Relaxed structures from a DFT study of Ru on Zn's site in ZnO (P63mc)

They can include metastable forms and reference structures, such as a clean host or a free molecule. Learned potentials proposed many of the starting structures, and made any amorphous part.

A periodic cell (O36RuZn35, net moment 2 μB), relaxed in DD-RSH-CAM:
72
Lattice="9.7064 0 0 4.8532 8.406 0 0 0 10.4233" pbc="T T T"
Zn 3.27 1.849 0.008
Zn 8.033 4.694 0.023
Zn 11.332 4.696 0.013
Zn 6.478 7.4 0.016
O 3.243 1.865 1.988
O 6.481 1.873 1.981
O 9.729 1.893 2.022
O 4.845 4.668 1.972
O 8.079 4.674 1.999
O 11.323 4.683 1.991
O 6.468 7.47 1.995
O 9.708 7.475 1.97
O 12.946 7.484 1.981
Zn 1.635 0.929 2.622
Zn 4.866 0.933 2.598
Zn 8.099 0.945 2.601
Zn 3.229 3.735 2.601
Zn 6.458 3.737 2.607
Zn 9.706 3.762 2.626
Zn 4.845 6.534 2.6
Zn 8.095 6.546 2.606
Zn 11.326 6.553 2.602
O 1.623 0.936 4.602
O 4.862 0.935 4.575
O 8.104 0.946 4.588
O 3.234 3.741 4.58
O 6.465 3.743 4.582
O 9.709 3.743 4.607
O 4.852 6.537 4.577
O 8.098 6.544 4.581
O 11.326 6.548 4.579
Zn 3.251 1.875 5.202
Zn 6.476 1.875 5.199
Zn 9.716 1.875 5.233
Zn 4.849 4.674 5.213
Zn 8.08 4.678 5.202
Zn 11.332 4.684 5.209
Zn 6.471 7.462 5.198
Zn 9.711 7.479 5.213
Zn 12.947 7.479 5.199
O 3.254 1.866 7.177
O 6.473 1.871 7.171
O 9.728 1.872 7.239
O 4.844 4.661 7.192
O 8.072 4.67 7.176
O 11.329 4.673 7.186
O 6.47 7.438 7.169
O 9.709 7.469 7.191
O 12.949 7.463 7.171
Zn 1.657 0.893 7.773
Zn 4.866 0.932 7.819
Zn 8.079 0.922 7.802
Zn 3.228 3.725 7.816
Zn 6.464 3.729 7.812
Zn 9.696 3.77 7.79
Zn 4.848 6.529 7.815
Zn 8.092 6.532 7.818
Zn 11.332 6.541 7.816
O 1.778 0.787 9.741
O 8.019 0.888 9.748
O 4.874 0.932 9.794
O 3.214 3.718 9.799
O 6.454 3.732 9.795
O 9.663 3.896 9.773
O 4.846 6.518 9.797
O 8.1 6.529 9.792
O 11.336 6.54 9.792
Zn 6.488 1.863 10.419
Ru 9.882 1.942 10.369
Zn 4.832 4.653 10.416
Zn 9.715 7.47 10.407
Zn 12.946 7.479 10.418

A periodic cell (O36RuZn35, net moment 4 μB), relaxed in DD-RSH-CAM with forces of up to 0.16 eV/Å left:
72
Lattice="9.7064 0 0 4.8532 8.406 0 0 0 10.4233" pbc="T T T"
Zn 3.282 1.857 0.003
Zn 6.479 1.865 0.003
Zn 8.052 4.699 0.017
Zn 11.337 4.708 0.003
Zn 6.484 7.414 0.017
Zn 12.945 7.475 0.004
O 3.237 1.86 1.981
O 6.478 1.866 1.982
O 4.847 4.666 1.972
O 8.085 4.671 1.993
O 11.32 4.676 1.981
O 6.47 7.469 1.992
O 9.708 7.472 1.969
O 12.943 7.478 1.983
O 9.719 1.876 2.131
Zn 1.633 0.926 2.646
Zn 4.861 0.929 2.599
Zn 8.092 0.936 2.626
Zn 3.228 3.732 2.598
Zn 6.464 3.733 2.604
Zn 9.706 3.755 2.644
Zn 4.847 6.533 2.603
Zn 8.096 6.542 2.606
Zn 11.325 6.546 2.601
O 1.636 0.927 4.622
O 4.861 0.932 4.576
O 8.087 0.933 4.611
O 3.239 3.738 4.576
O 6.465 3.74 4.58
O 9.71 3.755 4.621
O 4.854 6.53 4.579
O 8.098 6.543 4.579
O 11.327 6.545 4.577
Zn 3.256 1.875 5.205
Zn 6.471 1.875 5.205
Zn 9.713 1.873 5.202
Zn 4.852 4.669 5.215
Zn 8.077 4.679 5.204
Zn 11.339 4.683 5.206
Zn 6.473 7.456 5.202
Zn 9.712 7.476 5.212
Zn 12.948 7.469 5.204
O 3.256 1.873 7.178
O 6.466 1.876 7.178
O 9.721 1.872 7.204
O 4.848 4.663 7.195
O 8.068 4.675 7.175
O 11.34 4.679 7.179
O 6.469 7.444 7.173
O 9.708 7.47 7.19
O 12.949 7.458 7.177
Zn 1.651 0.907 7.753
Zn 4.863 0.93 7.817
Zn 8.078 0.924 7.775
Zn 3.231 3.73 7.815
Zn 6.467 3.734 7.816
Zn 9.703 3.77 7.762
Zn 4.852 6.53 7.816
Zn 8.091 6.535 7.819
Zn 11.329 6.542 7.817
O 1.769 0.813 9.728
O 8.015 0.888 9.735
O 9.681 3.91 9.736
O 4.877 0.932 9.793
O 3.218 3.723 9.8
O 6.464 3.734 9.801
O 4.851 6.528 9.801
O 8.098 6.537 9.793
O 11.337 6.552 9.792
Ru 9.828 1.92 10.334
Zn 4.839 4.658 10.417
Zn 9.712 7.471 10.408

A periodic cell (O36RuZn35, charge -1, net moment 5 μB), relaxed in DD-RSH-CAM:
72
Lattice="9.7064 0 0 4.8532 8.406 0 0 0 10.4233" pbc="T T T"
Ru 9.901 1.767 0.151
O 3.216 1.871 1.965
O 6.454 1.878 1.974
O 4.844 4.678 1.97
O 8.074 4.684 1.973
O 11.313 4.679 1.978
O 6.46 7.493 1.965
O 9.702 7.478 1.968
O 12.932 7.482 1.978
O 9.65 1.902 2.214
Zn 4.839 0.937 2.59
Zn 3.225 3.744 2.59
Zn 6.46 3.745 2.599
Zn 4.843 6.546 2.591
Zn 11.317 6.545 2.599
Zn 8.081 6.552 2.589
Zn 1.629 0.93 2.653
Zn 8.019 0.915 2.661
Zn 9.69 3.808 2.66
O 1.626 0.934 4.619
O 4.854 0.937 4.567
O 8.065 0.93 4.626
O 3.233 3.747 4.568
O 6.466 3.743 4.576
O 9.702 3.764 4.625
O 4.846 6.541 4.568
O 8.09 6.543 4.566
O 11.321 6.545 4.577
Zn 3.253 1.885 5.195
Zn 6.455 1.882 5.221
Zn 9.695 1.879 5.188
Zn 4.85 4.677 5.203
Zn 8.073 4.685 5.219
Zn 11.333 4.685 5.219
Zn 6.469 7.456 5.195
Zn 9.706 7.478 5.202
Zn 12.939 7.465 5.221
O 3.271 1.882 7.162
O 6.473 1.875 7.19
O 9.717 1.864 7.176
O 4.856 4.671 7.181
O 8.085 4.669 7.188
O 11.335 4.672 7.19
O 6.479 7.438 7.162
O 9.712 7.471 7.182
O 12.949 7.466 7.191
Zn 1.648 0.918 7.695
Zn 4.865 0.93 7.813
Zn 8.095 0.937 7.804
Zn 3.241 3.737 7.809
Zn 6.471 3.738 7.814
Zn 9.709 3.733 7.799
Zn 4.857 6.535 7.809
Zn 8.1 6.532 7.813
Zn 11.329 6.537 7.817
O 1.786 0.841 9.648
O 4.884 0.928 9.789
O 8.046 0.899 9.764
O 3.245 3.731 9.791
O 6.474 3.739 9.794
O 9.721 3.801 9.756
O 4.865 6.537 9.791
O 8.112 6.521 9.789
O 11.338 6.535 9.793
Zn 3.291 1.867 10.406
Zn 6.494 1.871 10.412
Zn 4.858 4.671 10.415
Zn 8.103 4.657 10.411
Zn 11.333 4.675 10.416
Zn 6.503 7.431 10.406
Zn 9.722 7.467 10.409
Zn 12.947 7.47 10.416

A periodic cell (O36RuZn35, charge -2), relaxed in DD-RSH-CAM:
72
Lattice="9.7064 0 0 4.8532 8.406 0 0 0 10.4233" pbc="T T T"
Zn 6.54 1.812 -0.001
Zn 4.836 4.567 -0.001
Zn 11.382 4.737 0.048
Zn 13.004 7.421 0.039
Zn 7.993 4.731 0.064
Zn 6.424 7.367 0.052
O 9.723 1.948 1.781
O 3.233 1.845 1.976
O 6.493 1.851 1.977
O 4.852 4.638 1.978
O 8.067 4.693 2.028
O 11.348 4.698 2.015
O 6.453 7.465 2.022
O 9.713 7.472 1.971
O 12.971 7.477 2.011
Zn 1.565 0.962 2.546
Zn 8.164 0.972 2.546
Zn 4.864 0.93 2.598
Zn 3.234 3.708 2.608
Zn 6.468 3.711 2.615
Zn 9.71 3.749 2.577
Zn 4.853 6.497 2.628
Zn 8.094 6.566 2.626
Zn 11.335 6.57 2.622
O 4.86 0.932 4.581
O 1.584 0.954 4.56
O 8.137 0.959 4.561
O 3.237 3.721 4.585
O 6.469 3.722 4.591
O 9.711 3.737 4.579
O 4.854 6.509 4.597
O 8.095 6.555 4.596
O 11.331 6.556 4.595
Zn 3.228 1.85 5.197
Zn 6.493 1.85 5.2
Zn 4.853 4.646 5.23
Zn 8.083 4.678 5.187
Zn 11.336 4.68 5.191
Zn 6.461 7.484 5.184
Zn 9.713 7.478 5.231
Zn 12.961 7.491 5.19
Zn 9.717 1.897 5.288
O 3.235 1.842 7.184
O 6.494 1.847 7.188
O 4.85 4.634 7.207
O 8.058 4.698 7.166
O 11.352 4.7 7.173
O 6.456 7.456 7.16
O 9.712 7.469 7.21
O 12.97 7.472 7.17
O 9.729 1.929 7.35
Zn 1.647 0.883 7.832
Zn 4.864 0.935 7.822
Zn 8.094 0.907 7.832
Zn 3.219 3.708 7.815
Zn 6.482 3.715 7.815
Zn 9.702 3.871 7.798
Zn 4.857 6.508 7.812
Zn 8.074 6.553 7.824
Zn 11.351 6.559 7.82
O 1.63 0.741 9.797
O 8.148 0.825 9.805
O 4.871 0.936 9.803
O 3.196 3.672 9.799
O 6.478 3.683 9.797
O 9.671 4.12 9.778
O 4.846 6.424 9.791
O 8.072 6.563 9.797
O 11.363 6.574 9.798
Ru 9.772 2.1 10.064
Zn 3.194 1.791 10.42
Zn 9.711 7.46 10.41

A periodic cell (O36RuZn35, charge -2, net moment 4 μB), relaxed in DD-RSH-CAM with forces of up to 0.12 eV/Å left:
72
Lattice="9.7064 0 0 4.8532 8.406 0 0 0 10.4233" pbc="T T T"
Zn 3.261 1.86 0.007
Zn 6.472 1.862 0.006
Zn 8.04 4.713 0.023
Zn 11.354 4.71 0.014
Zn 6.475 7.426 0.022
Zn 12.946 7.464 0.01
O 3.244 1.862 1.983
O 6.476 1.863 1.983
O 4.857 4.667 1.969
O 8.09 4.672 1.994
O 11.33 4.674 1.988
O 6.475 7.468 1.993
O 9.712 7.47 1.968
O 12.948 7.471 1.985
O 9.717 1.878 2.116
Zn 1.631 0.928 2.632
Zn 4.861 0.925 2.604
Zn 8.092 0.932 2.619
Zn 3.242 3.731 2.598
Zn 6.469 3.73 2.601
Zn 9.712 3.755 2.644
Zn 4.855 6.529 2.603
Zn 8.1 6.543 2.608
Zn 11.326 6.545 2.605
O 1.627 0.927 4.615
O 4.857 0.924 4.579
O 8.089 0.928 4.606
O 3.244 3.733 4.576
O 6.469 3.732 4.577
O 9.71 3.742 4.622
O 4.856 6.528 4.58
O 8.098 6.539 4.582
O 11.323 6.538 4.58
Zn 3.25 1.868 5.202
Zn 6.469 1.866 5.2
Zn 9.71 1.863 5.214
Zn 4.857 4.665 5.215
Zn 8.079 4.675 5.201
Zn 11.343 4.676 5.201
Zn 6.474 7.458 5.202
Zn 9.712 7.47 5.22
Zn 12.946 7.463 5.201
O 3.254 1.874 7.176
O 6.467 1.876 7.173
O 9.717 1.873 7.21
O 4.857 4.667 7.193
O 8.074 4.679 7.174
O 11.346 4.679 7.176
O 6.474 7.451 7.174
O 9.712 7.471 7.199
O 12.951 7.457 7.173
Zn 1.647 0.914 7.763
Zn 4.862 0.937 7.817
Zn 8.076 0.921 7.775
Zn 3.238 3.732 7.816
Zn 6.474 3.732 7.816
Zn 9.709 3.77 7.751
Zn 4.856 6.534 7.816
Zn 8.091 6.536 7.82
Zn 11.335 6.539 7.819
O 1.744 0.822 9.735
O 7.997 0.866 9.733
O 9.686 3.943 9.729
O 4.862 0.936 9.791
O 3.227 3.728 9.797
O 6.468 3.732 9.797
O 4.851 6.528 9.796
O 8.093 6.548 9.792
O 11.332 6.55 9.793
Ru 9.78 1.953 10.328
Zn 4.848 4.661 10.415
Zn 9.712 7.475 10.41

A periodic cell (O36RuZn35), relaxed in DD-RSH-CAM with forces of up to 0.12 eV/Å left:
72
Lattice="9.7064 0 0 4.8532 8.406 0 0 0 10.4233" pbc="T T T"
Zn 3.331 1.878 0.036
Zn 6.465 1.945 0.04
Zn 7.994 4.668 0.048
Zn 11.244 4.67 0.002
Zn 6.485 7.362 0.049
Zn 12.93 7.553 0.002
O 9.764 1.85 1.816
O 3.257 1.869 2.006
O 6.48 1.889 2.014
O 4.823 4.683 1.974
O 8.066 4.66 2.021
O 11.303 4.676 1.981
O 6.474 7.45 2.016
O 9.707 7.475 1.97
O 12.935 7.498 1.981
Zn 1.624 0.93 2.582
Zn 4.876 0.923 2.614
Zn 8.139 0.973 2.555
Zn 3.212 3.744 2.604
Zn 9.698 3.691 2.555
Zn 6.432 3.755 2.626
Zn 4.83 6.545 2.608
Zn 8.11 6.531 2.617
Zn 11.323 6.546 2.6
O 1.621 0.936 4.584
O 4.876 0.927 4.589
O 8.134 0.961 4.57
O 3.226 3.744 4.583
O 6.453 3.748 4.597
O 9.71 3.699 4.569
O 4.843 6.542 4.586
O 8.111 6.533 4.59
O 11.33 6.543 4.586
Zn 3.259 1.873 5.182
Zn 6.494 1.875 5.192
Zn 4.837 4.679 5.224
Zn 8.095 4.658 5.188
Zn 11.311 4.671 5.201
Zn 6.479 7.455 5.179
Zn 9.716 7.473 5.227
Zn 12.942 7.495 5.202
Zn 9.736 1.863 5.28
O 3.283 1.878 7.16
O 6.487 1.887 7.171
O 4.822 4.682 7.202
O 8.074 4.656 7.165
O 11.302 4.675 7.191
O 6.481 7.422 7.154
O 9.707 7.474 7.207
O 12.936 7.5 7.191
O 9.773 1.846 7.343
Zn 1.745 0.855 7.769
Zn 4.886 0.942 7.822
Zn 8.068 0.948 7.837
Zn 3.21 3.732 7.815
Zn 6.448 3.751 7.814
Zn 9.68 3.773 7.841
Zn 8.097 6.513 7.825
Zn 11.33 6.542 7.824
Zn 4.843 6.552 7.814
O 1.943 0.715 9.741
O 4.917 0.945 9.799
O 8.044 1.044 9.815
O 3.165 3.729 9.8
O 6.38 3.784 9.794
O 9.568 3.796 9.814
O 8.107 6.499 9.798
O 11.336 6.549 9.805
O 4.817 6.572 9.796
Ru 9.95 1.772 10.13
Zn 4.764 4.704 10.417
Zn 9.699 7.479 10.408

A periodic cell (O36RuZn35, net moment 4 μB), relaxed in DD-RSH-CAM with forces of up to 0.12 eV/Å left:
72
Lattice="9.7064 0 0 4.8532 8.406 0 0 0 10.4233" pbc="T T T"
Zn 3.298 1.874 0.016
Zn 6.465 1.877 0.011
Zn 8.06 4.691 0.017
Zn 11.328 4.692 0.005
Zn 6.493 7.406 0.022
Zn 12.938 7.477 0.004
O 3.241 1.866 1.989
O 6.474 1.869 1.987
O 4.851 4.671 1.97
O 8.089 4.668 1.99
O 11.32 4.673 1.982
O 6.475 7.467 1.993
O 9.708 7.473 1.969
O 12.94 7.475 1.982
O 9.721 1.862 2.112
Zn 1.636 0.924 2.645
Zn 4.861 0.926 2.605
Zn 8.09 0.934 2.622
Zn 3.234 3.74 2.598
Zn 6.464 3.738 2.603
Zn 9.709 3.738 2.629
Zn 4.847 6.536 2.6
Zn 8.1 6.538 2.606
Zn 11.321 6.542 2.601
O 1.63 0.931 4.624
O 4.857 0.932 4.58
O 8.088 0.936 4.61
O 3.241 3.744 4.575
O 6.467 3.743 4.579
O 9.709 3.745 4.615
O 4.853 6.537 4.577
O 8.097 6.543 4.581
O 11.323 6.544 4.577
Zn 3.254 1.881 5.202
Zn 6.468 1.876 5.2
Zn 9.71 1.871 5.215
Zn 4.854 4.675 5.216
Zn 8.082 4.677 5.2
Zn 11.334 4.681 5.201
Zn 6.474 7.457 5.201
Zn 9.711 7.476 5.216
Zn 12.942 7.47 5.201
O 3.256 1.877 7.177
O 6.462 1.88 7.173
O 9.719 1.866 7.219
O 4.851 4.671 7.196
O 8.072 4.676 7.173
O 11.339 4.677 7.176
O 6.473 7.45 7.176
O 9.709 7.472 7.196
O 12.946 7.46 7.175
Zn 1.656 0.911 7.751
Zn 4.861 0.936 7.819
Zn 8.068 0.924 7.775
Zn 3.233 3.735 7.816
Zn 6.469 3.736 7.816
Zn 9.704 3.768 7.763
Zn 4.852 6.539 7.816
Zn 8.091 6.533 7.819
Zn 11.331 6.538 7.816
O 1.8 0.816 9.736
O 7.982 0.895 9.737
O 9.677 3.887 9.734
O 4.873 0.932 9.793
O 3.228 3.732 9.8
O 6.462 3.742 9.799
O 4.854 6.541 9.799
O 8.105 6.533 9.792
O 11.333 6.542 9.791
Ru 9.817 1.864 10.318
Zn 4.844 4.673 10.416
Zn 9.716 7.473 10.41

A periodic cell (O36RuZn35, charge +2, net moment 2 μB), relaxed in DD-RSH-CAM with forces of up to 0.35 eV/Å left:
72
Lattice="9.7064 0 0 4.8532 8.406 0 0 0 10.4233" pbc="T T T"
Zn 3.313 1.858 0.031
Zn 6.431 1.911 0.028
Zn 11.349 4.751 0.031
Zn 12.954 7.426 0.027
Zn 7.928 4.737 0.062
Zn 6.445 7.306 0.062
O 9.752 1.898 1.713
O 3.253 1.864 1.976
O 6.468 1.88 1.976
O 4.822 4.657 1.951
O 8.042 4.681 2.007
O 11.326 4.694 1.976
O 6.453 7.432 2.007
O 9.7 7.473 1.965
O 12.947 7.471 1.975
Zn 1.648 0.904 2.501
Zn 8.097 0.944 2.475
Zn 9.692 3.783 2.5
Zn 4.867 0.92 2.621
Zn 3.222 3.733 2.614
Zn 6.425 3.741 2.627
Zn 4.831 6.503 2.627
Zn 8.1 6.549 2.635
Zn 11.315 6.564 2.621
O 1.622 0.931 4.523
O 8.108 0.95 4.505
O 9.702 3.749 4.523
O 4.864 0.936 4.59
O 3.219 3.732 4.585
O 6.456 3.738 4.593
O 4.843 6.532 4.593
O 8.096 6.548 4.598
O 11.327 6.555 4.59
Zn 9.723 1.883 4.808
Zn 3.25 1.87 5.183
Zn 6.48 1.873 5.184
Zn 4.835 4.665 5.216
Zn 8.067 4.68 5.178
Zn 11.328 4.69 5.184
Zn 6.464 7.456 5.178
Zn 9.709 7.479 5.218
Zn 12.946 7.485 5.185
O 3.236 1.854 7.179
O 6.51 1.866 7.179
O 4.824 4.658 7.195
O 8.07 4.667 7.168
O 11.308 4.685 7.179
O 6.455 7.464 7.168
O 9.702 7.475 7.195
O 12.956 7.515 7.179
Zn 1.72 0.857 7.8
Zn 4.877 0.936 7.782
Zn 8.058 0.921 7.829
Zn 3.209 3.726 7.791
Zn 6.448 3.74 7.791
Zn 9.687 3.871 7.802
Zn 4.84 6.523 7.791
Zn 8.083 6.539 7.789
Zn 11.333 6.565 7.782
O 9.775 1.912 8.036
O 4.878 0.934 9.772
O 3.141 3.687 9.781
O 6.419 3.734 9.776
O 4.821 6.502 9.776
O 8.082 6.539 9.773
O 11.332 6.568 9.772
O 1.61 0.792 9.916
O 8.176 0.992 9.902
O 9.576 3.807 9.915
Ru 9.837 1.946 10.085
Zn 4.78 4.633 10.401
Zn 9.696 7.471 10.415

A periodic cell (O36RuZn35, charge +1, net moment 3 μB), relaxed in DD-RSH-CAM with forces of up to 0.14 eV/Å left:
72
Lattice="9.7064 0 0 4.8532 8.406 0 0 0 10.4233" pbc="T T T"
Zn 3.28 1.857 0.027
Zn 6.427 1.873 0.01
Zn 11.332 4.721 0.026
Zn 12.919 7.441 0.01
Zn 7.943 4.719 0.053
Zn 6.436 7.329 0.053
O 9.776 1.913 1.762
O 3.26 1.871 1.989
O 6.468 1.882 1.985
O 4.831 4.662 1.959
O 8.049 4.68 2.012
O 11.335 4.697 1.988
O 6.456 7.439 2.012
O 9.701 7.473 1.961
O 12.948 7.47 1.984
Zn 8.118 0.956 2.444
Zn 1.648 0.916 2.507
Zn 9.702 3.778 2.507
Zn 4.871 0.921 2.611
Zn 3.228 3.737 2.61
Zn 6.433 3.739 2.619
Zn 4.832 6.511 2.619
Zn 8.1 6.549 2.624
Zn 11.318 6.567 2.611
O 1.623 0.934 4.536
O 8.112 0.953 4.496
O 9.705 3.749 4.536
O 4.866 0.934 4.585
O 3.227 3.736 4.584
O 6.46 3.74 4.59
O 4.847 6.534 4.59
O 8.098 6.549 4.592
O 11.326 6.557 4.585
Zn 9.722 1.883 4.85
Zn 3.255 1.872 5.187
Zn 6.486 1.871 5.181
Zn 4.842 4.669 5.221
Zn 8.071 4.681 5.183
Zn 11.333 4.693 5.187
Zn 6.467 7.459 5.183
Zn 9.71 7.48 5.221
Zn 12.947 7.492 5.181
O 3.243 1.86 7.169
O 6.503 1.867 7.161
O 4.831 4.662 7.194
O 8.069 4.671 7.164
O 11.317 4.688 7.169
O 6.457 7.461 7.164
O 9.701 7.473 7.193
O 12.953 7.508 7.161
Zn 1.728 0.859 7.83
Zn 4.878 0.939 7.794
Zn 3.212 3.727 7.801
Zn 6.453 3.731 7.801
Zn 9.693 3.876 7.831
Zn 4.836 6.532 7.801
Zn 8.081 6.538 7.804
Zn 11.337 6.564 7.795
Zn 8.045 0.914 7.889
O 9.783 1.917 7.998
O 4.839 0.927 9.77
O 3.164 3.7 9.785
O 6.415 3.728 9.781
O 4.813 6.501 9.781
O 8.068 6.531 9.778
O 11.306 6.537 9.77
O 1.698 0.769 9.881
O 7.985 0.881 9.854
O 9.599 3.894 9.88
Ru 9.872 1.967 10.088
Zn 4.789 4.638 10.404
Zn 9.687 7.466 10.399

A periodic cell (O36RuZn35, charge +3, net moment 3 μB), relaxed in DD-RSH-CAM with forces of up to 0.19 eV/Å left:
72
Lattice="9.7064 0 0 4.8532 8.406 0 0 0 10.4233" pbc="T T T"
Zn 6.344 1.916 0.04
Zn 3.346 1.976 0.046
Zn 8.033 4.742 0.026
Zn 12.929 7.319 0.046
Zn 6.486 7.39 0.028
Zn 11.483 4.729 0.051
O 9.64 1.853 1.594
O 4.872 4.68 1.939
O 3.239 1.897 1.982
O 6.433 1.885 1.979
O 8.082 4.681 1.96
O 11.353 4.67 1.987
O 12.938 7.433 1.985
O 6.467 7.473 1.96
O 9.701 7.475 1.96
Zn 1.678 0.908 2.514
Zn 7.98 0.874 2.516
Zn 9.711 3.82 2.515
Zn 4.833 0.917 2.628
Zn 3.278 3.763 2.632
Zn 6.46 3.752 2.621
Zn 4.859 6.519 2.623
Zn 11.295 6.54 2.63
Zn 8.098 6.552 2.622
O 1.6 0.945 4.507
O 8.071 0.928 4.511
O 9.703 3.731 4.508
O 4.837 0.932 4.589
O 3.244 3.745 4.591
O 6.479 3.74 4.583
O 4.858 6.546 4.585
O 8.083 6.543 4.585
O 11.309 6.537 4.59
Zn 9.682 1.865 4.783
Zn 3.236 1.885 5.179
Zn 6.443 1.88 5.177
Zn 4.864 4.678 5.209
Zn 8.079 4.682 5.185
Zn 11.337 4.674 5.177
Zn 12.936 7.448 5.175
Zn 6.469 7.469 5.185
Zn 9.7 7.475 5.212
O 3.192 1.878 7.173
O 6.455 1.867 7.17
O 11.314 4.642 7.169
O 4.869 4.678 7.185
O 8.108 4.658 7.184
O 6.457 7.51 7.185
O 9.7 7.474 7.188
O 12.935 7.463 7.167
Zn 7.941 0.85 7.776
Zn 1.666 0.916 7.77
Zn 4.822 0.933 7.772
Zn 6.47 3.737 7.781
Zn 3.256 3.752 7.779
Zn 9.713 3.82 7.776
Zn 4.85 6.536 7.78
Zn 8.084 6.547 7.769
Zn 11.306 6.524 7.773
O 9.631 1.848 8.103
O 4.824 0.939 9.763
O 6.532 3.724 9.77
O 3.296 3.771 9.762
O 11.311 6.521 9.762
O 4.874 6.574 9.769
O 8.093 6.553 9.761
O 8.025 0.866 9.931
O 1.582 1.087 9.935
O 9.843 3.676 9.932
Ru 9.621 1.847 10.119
Zn 4.915 4.693 10.392
Zn 9.715 7.48 10.413

A periodic cell (O36RuZn35, charge +1, net moment 3 μB), relaxed in HSE06:
72
Lattice="9.7064 0 0 4.8532 8.406 0 0 0 10.4233" pbc="T T T"
Zn 3.277 1.86 0.026
Zn 6.429 1.874 0.012
Zn 11.333 4.718 0.026
Zn 12.921 7.442 0.011
Zn 7.933 4.721 0.058
Zn 6.433 7.319 0.059
O 9.773 1.911 1.766
O 3.258 1.87 1.989
O 6.469 1.882 1.985
O 4.831 4.662 1.959
O 8.051 4.68 2.016
O 11.333 4.696 1.988
O 6.456 7.441 2.016
O 9.7 7.473 1.959
O 12.949 7.471 1.984
Zn 8.121 0.957 2.449
Zn 1.643 0.918 2.514
Zn 9.701 3.772 2.514
Zn 4.871 0.921 2.612
Zn 3.227 3.736 2.612
Zn 6.432 3.737 2.623
Zn 4.831 6.51 2.622
Zn 8.102 6.55 2.629
Zn 11.318 6.567 2.611
O 1.625 0.933 4.544
O 8.112 0.953 4.499
O 9.705 3.751 4.544
O 4.867 0.933 4.584
O 3.226 3.736 4.585
O 6.459 3.741 4.591
O 4.847 6.533 4.591
O 8.098 6.549 4.596
O 11.326 6.558 4.583
Zn 9.722 1.883 4.852
Zn 3.257 1.872 5.188
Zn 6.487 1.871 5.181
Zn 4.841 4.669 5.222
Zn 8.07 4.681 5.186
Zn 11.334 4.695 5.188
Zn 6.466 7.458 5.186
Zn 9.712 7.481 5.222
Zn 12.947 7.493 5.181
O 3.246 1.861 7.167
O 6.502 1.868 7.157
O 4.83 4.661 7.194
O 8.065 4.671 7.164
O 11.319 4.691 7.168
O 6.456 7.458 7.163
O 9.7 7.473 7.194
O 12.954 7.506 7.157
Zn 1.728 0.859 7.818
Zn 4.88 0.939 7.796
Zn 3.211 3.727 7.802
Zn 6.451 3.731 7.803
Zn 9.693 3.876 7.819
Zn 4.835 6.531 7.802
Zn 8.081 6.538 7.806
Zn 11.338 6.566 7.796
Zn 8.047 0.915 7.875
O 9.781 1.915 7.974
O 4.84 0.927 9.77
O 7.99 0.883 9.848
O 3.164 3.7 9.781
O 6.411 3.727 9.78
O 4.811 6.5 9.78
O 8.07 6.532 9.778
O 11.307 6.538 9.77
O 1.71 0.757 9.875
O 9.595 3.91 9.874
Ru 9.881 1.972 10.082
Zn 4.785 4.636 10.407
Zn 9.689 7.468 10.401

A periodic cell (O36RuZn35, charge +3, atomic moments summing to 1 μB), relaxed in r2SCAN with forces of up to 0.38 eV/Å left:
72
Lattice="9.7064 0 0 4.8532 8.406 0 0 0 10.4233" pbc="T T T"
Zn 8.004 4.742 0.045
Zn 6.487 7.367 0.045
Zn 3.326 1.934 0.051
Zn 6.323 1.945 0.055
Zn 11.421 4.72 0.051
Zn 12.925 7.316 0.053
O 9.699 1.869 1.722
O 4.851 4.676 1.932
O 3.24 1.883 1.986
O 6.457 1.88 1.986
O 8.074 4.679 1.978
O 11.335 4.675 1.986
O 6.467 7.465 1.978
O 9.704 7.476 1.952
O 12.941 7.462 1.983
Zn 1.63 0.927 2.525
Zn 8.052 0.917 2.547
Zn 9.701 3.759 2.522
Zn 4.84 0.914 2.628
Zn 3.255 3.753 2.627
Zn 6.448 3.757 2.625
Zn 4.855 6.518 2.624
Zn 11.297 6.546 2.628
Zn 8.1 6.55 2.627
O 1.621 0.938 4.537
O 9.706 3.753 4.535
O 4.852 0.931 4.585
O 8.09 0.94 4.556
O 3.241 3.743 4.584
O 6.471 3.745 4.581
O 4.859 6.54 4.581
O 8.094 6.548 4.585
O 11.319 6.546 4.585
Zn 9.716 1.885 4.836
Zn 3.252 1.883 5.182
Zn 6.446 1.888 5.177
Zn 4.856 4.676 5.208
Zn 8.075 4.688 5.184
Zn 11.343 4.684 5.183
Zn 12.945 7.447 5.176
Zn 6.475 7.463 5.183
Zn 9.707 7.476 5.209
O 3.219 1.873 7.17
O 6.461 1.878 7.172
O 4.849 4.672 7.184
O 8.086 4.667 7.172
O 11.317 4.656 7.17
O 6.461 7.481 7.172
O 9.704 7.474 7.184
O 12.942 7.464 7.171
Zn 8.012 0.893 7.647
Zn 1.682 0.896 7.743
Zn 9.699 3.818 7.746
Zn 4.839 0.928 7.769
Zn 3.24 3.741 7.779
Zn 6.461 3.748 7.777
Zn 4.854 6.529 7.777
Zn 8.087 6.543 7.767
Zn 11.31 6.53 7.768
O 9.676 1.853 7.992
O 4.836 0.935 9.761
O 3.234 3.739 9.766
O 6.495 3.735 9.764
O 8.095 6.545 9.754
O 11.311 6.527 9.759
O 4.858 6.57 9.765
O 1.598 0.982 9.909
O 9.729 3.703 9.902
O 8.08 0.942 9.952
Ru 9.656 1.843 10.099
Zn 4.866 4.683 10.391
Zn 9.704 7.474 10.416
